DFT results

As measured, Te (P3121) has an ionisation energy of 4.9 eV (photoemission threshold). We ran DFT (PBEsol) on the (0001) surface of trigonal Te (space group P3121) (6.0 Å film) and found that its ionization potential is 5.39 eV. We ran DFT-LDA on a sheet of AgSbBr4 (space group P2/m, No. 10) (1 layer) and found that its ionization potential is 6.21 eV. We ran DFT-LDA on a GeSi2N4(010) slab (space group P21/m, No. 11) (4.5 Å film) and found that its ionization potential is 6.11 eV. We ran SCAN on a (001) film of silver(I) chloride (about 11 Å thick, with Na for the outermost Ag) and found that its ionization potential is 5.01 eV. When a clinopyroxene magnesium metagermanate(001) slab (5.1 Å film) is calculated with DFT (PBEsol), the ionization potential is 6.40 eV. We ran DFT (PBEsol) on an ordered Ga0.8Al0.2P(100) slab (space group Imm2, No. 44) (7.8 Å film) and found that its ionization potential is 5.49 eV. In the lab, ZrS2 (P-3m1) shows an ionisation energy of 6.9 eV (single crystal, (001) face, photoemission threshold). We ran optB88-vdW on a zirconium(IV) sulfide(100) slab (space group Pca21, No. 29) (9.6 Å film) and found that its ionization potential is 4.59 eV. When an Al2CTe(11-20) slab (space group R3m, No. 160) (3.6 Å film) is calculated with WC, the ionization potential is 4.88 eV. When a sheet of ordered InSe0.75S0.25 (space group Cm, No. 8) (2 layers) is calculated with HSE06@PBE (remark: doubtful), the ionization potential is 6.06 eV. When an ordered Hg0.5Zn0.5O(11-20) slab (space group P3m1, No. 156) (6.7 Å film) is calculated with PBE+D3, the ionization potential is 5.92 eV. We ran DFT-LDA on a (100) film of RbC2N3 (about 9 Å thick, with P for the outermost N) and found that its ionization potential is 5.26 eV. We ran DFT (PBE) on an ordered Ga0.5Al0.5N(010) slab (space group Pmc21, No. 26) (11.0 Å film) and found that its ionization potential is 5.75 eV. We ran DFT-LDA on an ordered Mg0.5Zn0.5O(010) slab (space group Cm, No. 8) (6.5 Å film) and found that its ionization potential is 5.81 eV. When the (010) surface of SrCa3O4 (space group C2/m) (3.4 Å film) is calculated with PBE+D3, the ionization potential is 3.61 eV. We ran DFT (PBEsol) on a Mg2ZnO3(001) slab (space group Immm, No. 71) (9.1 Å film) and found that its ionization potential is 4.44 eV. Measurements on SnO2 (P42/mnm) find an ionisation energy of 8.6 eV. We ran optB86b-vdW on a tetragonal rutile stannic oxide(001) slab (4.9 Å film) and found that its ionization potential is 6.40 eV. When the (11-20) surface of Ga2AlAs3 (space group P3m1) (10.1 Å film) is calculated with HSE06 hybrid DFT, the ionization potential is 5.51 eV. We ran HSE06@PBE on the (100) surface of monoclinic GaAlO3 (space group C2/m) (11.5 Å film) and found that its ionization potential is 8.08 eV. When a sheet of GeSSe is calculated with revPBE+D3 (remark: doubtful), the ionization potential is 5.89 eV. When the (001) surface of ScAlO3 perovskite (space group Pnma) (9.9 Å film) is calculated with MS2, the ionization potential is 6.47 eV. We ran SCAN on an ordered Ga0.6Al0.4As0.6Sb0.4(100) slab (space group I-4m2, No. 119) (4.2 Å film) and found that its ionization potential is 5.19 eV. When the (100) surface of GaB2N3 (space group Imm2) (5.4 Å film) is calculated with rSCAN, the ionization potential is 6.10 eV. We ran DFT-LDA on a neutral Hf-site vacancy in a sheet of HfSSe (36-atom cell) and found that its ionization potential is 6.35 eV. When a PbCdSTe(11-20) slab (space group R3m, No. 160) (8.5 Å film) is calculated with HSE06@PBE, the ionization potential is 5.69 eV.